Computed values

cotunnite-type PbBr₂, at 4 GPa by LDA -> calculated electronic band gap 2.81 eV [experiment: PbBr2 (Pnma) at ambient pressure: optical gap = 3.93 eV (8 K, two-photon excitation spectroscopy)]
Cu₂HgSiSe₄ (I4̄2m, #121) by PET-OMAD-S (machine-learned potential) -> G_VRH 22.94 GPa, Young's modulus E in the Hill approximation 61.76 GPa, elastic constant C11 87.84 GPa, elastic constant C12 59.80 GPa, elastic constant C13 57.78 GPa, elastic constant C33 77.59 GPa
Cu₅Ge (P2/m, #10) by PET-MAD-S 1.6 (machine-learned potential) -> average volume per atom 12.1 Å³ per atom
ordered TiSi₀.₅Ge₀.₅ (P2/m, #10) by HSE06 -> average volume per atom 15.2 Å³ per atom
BeAu₂ (I4/mmm, #139) by AM05 -> resistivity–mean free path product in the basal plane 8.535 10⁻¹⁶ Ω m², ρλ along the c-axis 8.276 10⁻¹⁶ Ω m²
ordered Mg₀.₅Zn₀.₅Te (I4̄2d, #122), +1% biaxial strain in the (110) plane by PET-OMAD-S (machine-learned potential) -> strain energy Es 1.371 meV/atom, average in-plane normal stress (+ tensile, − compressive) 0.702 GPa
Ba₂AlSbO₆ (Fm3̄m, #225) by PBEsol -> CBM effective mass 0.25 m_e
ordered AlSe₀.₂₅S₀.₇₅ (Cm, #8) by rVV10 (remark: without LO-TO splitting) -> highest-frequency Γ mode without LO–TO splitting 469 cm-1
ZrHf₂Mo (P4/mmm, #123) by optB88-vdW -> density of electronic states g(E) within roughly 0.2 eV on either side of the Fermi level 1.549 states/eV per atom, mean magnitude of the group velocity on the Fermi surface 3.331 10⁵ m/s
Zr₃HfCN₃ (P4mm, #99) by r2SCAN -> density of electronic states g(E) within roughly 0.2 eV on either side of the Fermi level 0.303 states/eV per atom
Ti₄AsSiN₂ (P6̄m2, #187) by PET-OMat-S (machine-learned potential) -> formation energy from the elements -1.25 eV atom⁻¹
In₂GaAlAsSb₃ (Cm, #8) by PBEsol+D3(BJ) (remark: doubtful: it includes the strain energy of another functional's geometry) -> mixing energy relative to Ga₃AlAsSb₃ and In₃AlAsSb₃ in the Cm structure -5.270 meV/atom